- cubic Pt3Co in #221, applied [110]–[001] shear of +1.2%: r²SCAN (remark: without LO-TO splitting) highest Γ-point phonon frequency 200 cm^-1
- hexagonal Ag5Sr in #191, in the SrMg5 lattice: PET-OMat-S (machine-learned potential) lowest zone-centre optic mode frequency (negative when imaginary) 28.92 cm^-1
- CrRh2 in C2/m: vdW-DF-cx magnetic moment per atom 0.00 μB/atom
- tetragonal Pt3TaMg2 in #123: MACE-MPA-0 (machine-learned potential) lowest zone-centre optic mode frequency (negative when imaginary) 58.20 cm^-1
- cubic HgMgNaSb in #216: r²SCAN direction-averaged lattice contribution to the thermal conductivity at room temperature 0.645 W/mK, mean phonon thermal conductivity κph at room temperature, excluding phonon-isotope scattering 0.647 W/mK
- tetragonal Mg2Be2STe3 in #115: HSE06 formation enthalpy -0.76 eV/atom
- orthorhombic AlFe2Zr2 in #71, uniaxial [100] strain of +1.5%: EAM (force field) lowest zone-centre optic mode frequency (negative when imaginary) 65.64 cm^-1
- rhombohedral FeYO3 in #167, in the LaFeO3 lattice: r²SCAN magnetic moment per atom 1.00 μB/atom
- monoclinic LiH2I in #11: HSE06+D3 (remark: doubtful) lowest zone-centre optic mode frequency (negative when imaginary) -115.9 cm^-1
- cubic InPdRuMg in #216: PET-OMat-S (machine-learned potential) lowest zone-centre optic mode frequency (negative when imaginary) 145.1 cm^-1
- tetragonal SnLa2CaC in #123: HSE12s volume per atom 27.5 Å³/atom
- trigonal Pt2WSSe5 in #156: LDA N(E) within ~0.2 eV of EF 0.155 states/eV per atom
- ZrV2S4Se2 in P-3m1: rVV10 lowest zone-centre optic mode frequency (negative when imaginary) 27.66 cm^-1
- AlGaTe3 in Cc, -1% biaxial strain in the (100) plane: LDA calculated direct band gap 0.507 eV
- tetragonal SnTi4GeAs2Te4 in #121, at p = 6 GPa: LDA N(E) within ~0.4 eV of EF 0.518 states/eV per atom
- TaAg3 in P-6m2: WC calculated bandgap energy 0.00 eV
- rhombohedral PbGe9 in #160: LAK N(E) within ~0.2 eV of EF 0.058 states/eV per atom
- rhombohedral Hg3CdSb4As4 in #160: PET-OMat-S (machine-learned potential) (remark: doubtful: it relaxed to a cell whose proportions differ from the given one's by over 8%) θD from the mean sound velocity 121.2 K
- zinc-blende GaN, at p = 3 GPa: PBEsol bulk modulus B 201 GPa; vs measured: GaN (wurtzite, P63mc) at ambient pressure: bulk modulus = 210 GPa (Brillouin scattering)
- trigonal Cu2InPd3 in #164: r²SCAN phonon-limited basal-plane resistivity at room temperature 8.808 micro-ohm cm, phonon-limited electrical resistivity ρc at room temperature 8.997 micro-ohm cm, electron-phonon mass enhancement parameter λ 0.262, 300 K electron mean free path 13.34 nm
- tetragonal La2CdN2 in #139: optB86b-vdW formation enthalpy -1.11 eV/atom
- AgCu2PS4 in Pmn21: r²SCAN formation enthalpy -0.36 eV/atom
- tetragonal TiHfO4 in #119: PBEsol formation enthalpy -3.30 eV/atom; vs measured: TiHfO4 (orthorhombic alpha-PbO2 type, disordered, Pbcn): formation enthalpy = -2034 kJ/mol (powder, 298 K, oxide-melt solution calorimetry with tabulated oxide enthalpies)
- Cd3Sn3Se5Te in P3m1, on the lattice of Cd3Zn3Se5Te: PBEsol N(E) within ~0.4 eV of EF 0.329 states/eV per atom
- In2Al2PAs3 in R3m, +3.38% shear strain between [1-100] and [11-20]: PBEsol calculated bandgap energy 0.54 eV
- hexagonal W2P3 in #187: HISS+SOC N(E) within ~0.2 eV of EF 0.161 states/eV per atom
- cubic FeAlSr6O2 in #225, ε = -1.5% along [111], all other strain components zero: MACE-MPA-0 (machine-learned potential) (remark: without LO-TO splitting) highest Γ-point phonon frequency 259 cm^-1
- tetragonal ZnAu2MgBa in #119: PBEsol ρ0λ within the basal plane 14.38 10⁻¹⁶ Ω m², bulk resistivity × MFP, c direction 24.28 10⁻¹⁶ Ω m², Poisson's ratio νH in the Hill approximation 0.350, vL (polycrystal) 3.084 km/s, shear sound speed (polycrystalline) 1.481 km/s, θD from the mean sound velocity 174.0 K
- monoclinic InAl5SbAs5 in #8: HSE06 mh* (harmonic average over directions) 0.248 mₑ, frequency of the highest optical mode at Γ in the computed cell 386.8 cm^-1, energy relative to the composition-weighted average of In6SbAs5 and Al6SbAs5 in their Cm forms 8.341 meV/atom
- rhombohedral Al4GaAs3P2 in #160: PBEsol formation enthalpy -0.45 eV/atom
- tetragonal Sn2Au2La in #139: r²SCAN N(E) within ~0.2 eV of EF 0.322 states/eV per atom
- Cu4Ni2Sn3Sb3 in R32: WC N(E) within ~0.4 eV of EF 0.411 states/eV per atom, frequency of the highest optical mode at Γ in the computed cell 263.2 cm^-1